DFT-HSE06 gives ScMo5 (space group P4/mmm) a density of states within about 0.2 eV of the Fermi level of 0.629 states/eV per atom.
DFT-r2SCAN gives rhombohedral InGaNSb (space group R3m, #160) (remark: doubtful: this method may have relaxed the cell to another structure than the given one) a density of states within about 0.2 eV of the Fermi level of 0.233 states/eV per atom.
r2SCAN+SOC gives tetragonal WPd₂Ag (space group P4/mmm, #123) a density of states within about 0.2 eV of the Fermi level of 0.480 states/eV per atom and a mean Fermi velocity of 5.845 10⁵ m/s.
DFT-PBEsol predicts that orthorhombic Ti₂PtSi₂ (space group Immm, #71) has a density of states within about 0.2 eV of the Fermi level of 0.684 states/eV per atom, a shear modulus (Hill average) of 96.38 GPa, a Young's modulus (Hill average) of 245.2 GPa, a Drude plasma energy (mean over directions) of 3.701 eV, a resistivity times mean free path, ρλ (mean over directions) of 12.71 10⁻¹⁶ Ω m² and a Poisson's ratio (Hill average) of 0.272.
BEEF-vdW predicts that orthorhombic IrCoGeSi (space group Pmn2₁, #31) has a density of states within about 0.2 eV of the Fermi level of 0.579 states/eV per atom.
r2SCAN+SOC predicts that tetragonal Pt₃P₂ (space group P-4m2, #115) has a density of states within about 0.2 eV of the Fermi level of 0.548 states/eV per atom.
rSCAN gives cubic Zr₃FeO (space group Pm-3m, #221) (remark: not the ground state) a density of states within about 0.2 eV of the Fermi level of 0.801 states/eV per atom, a spin polarisation near the Fermi level of -24.99 % and a largest spin moment on one atom of 3.031 μB.
SOGGA gives tetragonal CoPd₃ (space group P4/mmm, #123) (-1% biaxial strain in the (001) plane) a density of states within about 0.2 eV of the Fermi level of 0.996 states/eV per atom, a spin polarisation near the Fermi level of -49.51 %, a largest spin moment on one atom of 2.000 μB, an energy relative to the unstrained cell of 1.806 meV/atom and a mean in-plane stress, positive in tension of -2.347 GPa. Experiment gives unstrained CoPd3 (alloy, Fm-3m) an ordered moment of 2 μB (for Co, neutron diffuse scattering).